monoclinic Bi4InS2Se5 (C2/m) was studied in r2SCAN+rVV10, where its volume equals 27.1 Å³ per atom. Cs16SrHg7I8Br24 (Cm) was studied in HSEsol, where its volume equals 43.3 Å³ per atom. orthorhombic GeO4Sn (Cmmm) was studied in r2SCAN+rVV10, where its volume equals 10.6 Å³ per atom. Within HSE, telluronevskite (Bi3Se2Te) is found to have a volume of 32.7 Å³ per atom. In the lab, Nd4O22Si4V5 (C2/m) shows a volume of 11.53 Å³/atom (293 K, diffraction). triclinic Nd4O22Si4V5 (P-1) was studied in r2SCAN+U, where its volume equals 11.6 Å³ per atom. Within r²SCAN, Sr3Ga2O6 (R3c) is found to have a volume of 16.0 Å³ per atom. rhombohedral CdCu2S8Sn3 (R-3m) was studied in r²SCAN, where its volume equals 21.9 Å³ per atom. Within r²SCAN, tetragonal Cu2HfSi2 (I4/mmm) is found to have a volume of 14.0 Å³ per atom. monoclinic Ba2Pd9Sb3 (C2/c) was studied in GGA-PBEsol, where its volume equals 19.5 Å³ per atom. HgCdTeS (R3m) was studied in r2SCAN+rVV10, where its volume equals 29.7 Å³ per atom. Within r²SCAN, LaSeF (P63/mmc) is found to have a volume of 21.2 Å³ per atom. In experiments on KSCN (Pbcm), the volume is 20.93 Å³/atom (diffraction). KSCN (Pbcm) was studied in r²SCAN, where its volume equals 21.0 Å³ per atom. Ca3Ga3Si2 (Cmcm) was studied in r²SCAN, where its volume equals 22.6 Å³ per atom. Within r²SCAN, tetragonal Cs2O9V4 (I-42d) is found to have a volume of 16.6 Å³ per atom. As measured, P3RbZn4 (P4/mmm) has a volume of 20.74 Å³/atom (200 K, diffraction). tetragonal P3RbZn4 (P4/mmm) was studied in r²SCAN, where its volume equals 20.6 Å³ per atom. triclinic sodium orthotitanate (Na4TiO4) (P-1) was studied in r²SCAN, where its volume equals 13.8 Å³ per atom. CaZn7Sn8As16 (I-4) was studied in HSEsol, where its volume equals 25.5 Å³ per atom. Measurements on Al5BO9 (Cmc21) find a volume of 10.91 Å³/atom (diffraction). Within r2SCAN+rVV10, mullite-type Al5BO9 is found to have a volume of 10.9 Å³ per atom. Within r²SCAN, tetragonal BaGe3Mg4 (P4/mmm) is found to have a volume of 23.4 Å³ per atom. defect chalcopyrite ZnGa2Te4 (I-4) was studied in HSE06+D3, where its volume equals 28.9 Å³ per atom. monoclinic Ag4AlIn3O32Se8 (C2/m) was studied in r2SCANh, where its volume equals 14.2 Å³ per atom. Within r2SCAN+U, orthorhombic perovskite O3ScV is found to have a volume of 10.3 Å³ per atom. In the lab, InIrLi2 (Fm-3m) shows a volume of 17.01 Å³/atom (diffraction). Within r²SCAN, cubic InIrLi2 (F-43m) is found to have a volume of 15.3 Å³ per atom. CrFeCo4Al2 (R-3m) was studied in r²SCAN, where its volume equals 11.3 Å³ per atom.